Simulation summary

PBE+D3(BJ) predicts that GaAlO3 (R-3, #148) (+1.5% biaxial strain in the (0001) plane) has a calculated min. direct gap of 3.587 eV. In the lab, GaAlO3 (alloy, R-3c) shows a band gap of 6.45 eV (film, XPS energy-loss onset). PBE+D3(BJ) gives WMoS4 (P-6m2, #187) (on the lattice of WVS4) a calculated min. direct gap of 1.549 eV. In experiments on unstrained WMoS4 (alloy, P63/mmc), the smallest direct gap is 1.85 eV (photoluminescence). HSE06@PBE predicts that GeSi2N4 (Pm) (+3.38% shear strain between [001] and [010]) has a calculated min. direct gap of 5.284 eV. PBE0@PBE predicts that Cs2InBiBrCl5 (I4mm) (-1.5% uniaxial strain along [001]) has a calculated min. direct gap of 2.454 eV. HSE06 hybrid DFT gives Ga2Al3As5 (R3m, #160) a calculated min. direct gap of 1.897 eV. HSE06 hybrid DFT gives KAuH2O2 (Pm) (on the lattice of KAgH2O2) a calculated min. direct gap of 2.272 eV. PBEsol0 predicts that WMo3Se8 (Pmm2, #25) (+3.6% shear strain between [100] and [010]) has a calculated min. direct gap of 2.218 eV. r2SCAN meta-GGA predicts that MgZnO2 (Pmc2_1, #26) (+1% uniaxial strain along [100]) has a calculated min. direct gap of 2.674 eV. In the lab, MgZnO2 (alloy, P63mc) shows a band gap of 4.5 eV (film). DFT (PBE) predicts that SnSi2S6 (C2) has a calculated min. direct gap of 1.572 eV. DFT (PBEsol) gives CdZn4S5 (R3m, #160) a calculated min. direct gap of 1.531 eV. Measurements on CdZn4S5 (alloy, F-43m) find a band gap of 3.25 eV (film, 190 nm, optical absorption). PBE+SOC gives a sheet of GaSe (-1.5% uniaxial strain in its plane, at right angles to a shortest lattice vector) a calculated min. direct gap of 1.991 eV. DFT (PBEsol) predicts that MgZn5O6 (P31m) (+2% biaxial strain in the (10-10) plane) has a calculated min. direct gap of 0.970 eV. HSE06@PBE gives a 2D form of InS (on the lattice of InSe) a calculated min. direct gap of 1.806 eV. PBE0 gives In3P2Sb (I-4m2, #119) a calculated min. direct gap of 1.185 eV. HSE06@PBE predicts that AlAs (F-43m, #216) (on the lattice of AlP) has a calculated min. direct gap of 3.619 eV. In the lab, unstrained AlAs (F-43m) shows a smallest direct gap of 3.13 eV (Gamma-Gamma). RPBE gives CdZnS2 (P3m1, #156) (+1% biaxial strain in the (10-10) plane) a calculated min. direct gap of 1.420 eV. B3LYP gives TiSiO4 (F-43m, #216) (at 5 GPa) a calculated min. direct gap of 6.505 eV. GW (G0W0 from PBE) gives Mg4SiGe (R-3m, #166) (+1.6% biaxial strain in the (0001) plane) a calculated min. direct gap of 1.189 eV. HSE06 hybrid DFT gives Cs2CdPbBr6 (Fm-3m) (+2% biaxial strain in the (001) plane) a calculated min. direct gap of 3.470 eV. GW (G0W0 from PBE) predicts that Na2Se (P6_3/mmc, #194) (on the lattice of Na2S) has a calculated min. direct gap of 2.853 eV. GW (G0W0 from PBE) predicts that HgZnS2 (P3m1, #156) (+1% biaxial strain in the (10-10) plane) has a calculated min. direct gap of 0.993 eV. HSE06 hybrid DFT gives Ba2HfO4 (I4/mmm, #139) a calculated min. direct gap of 5.186 eV. DFT-LDA gives W2SSe3 (Pmn21) (+5.4% shear strain between [100] and [010]) a calculated min. direct gap of 1.211 eV. DFT-LDA gives In2GaAlAs2P2 (Pmm2) a calculated min. direct gap of 0.752 eV. GW (G0W0 from PBE) predicts that In4TeSeS2 (P3m1, #156) has a calculated min. direct gap of 0.780 eV. HSE06@PBE predicts that NaBaBi (P-62m) (+2.25% biaxial strain in the (0001) plane, other dimensions held) has a calculated min. direct gap of 0.772 eV. HSE06+D3(BJ)-ATM predicts that hexagonal BaTiO3 has a calculated min. direct gap of 3.264 eV. When BaTiO3 (tetragonal, P4mm) is measured, the smallest direct gap is 3.05 eV (single crystal, 298 K, from k^2 extrapolation, optical absorption edge). HSE06 hybrid DFT predicts that rutile SnO2 (+1.5% biaxial strain in the (110) plane, other dimensions held) has a calculated min. direct gap of 2.063 eV. As measured, unstrained SnO2 (rutile, P42/mnm) has a band gap of 3.54 eV (298 K, direct). r2SCAN meta-GGA predicts that CdZnTe2 (R3m) has a calculated min. direct gap of 1.307 eV. r2SCAN+rVV10 gives In3GaSe3S (P3m1, #156) a calculated min. direct gap of 0.908 eV. PBEsol+SOC gives KGaF4 (I-4m2) a calculated min. direct gap of 5.138 eV. DFT (PBE) gives rock-salt TlBr (Fm-3m) (+2.4% uniaxial strain along [001], other dimensions held) a calculated min. direct gap of 2.366 eV. In experiments on unstrained TlBr (CsCl structure, Pm-3m), the smallest direct gap is 3.02 eV (4.2 K, X6+ to X6-).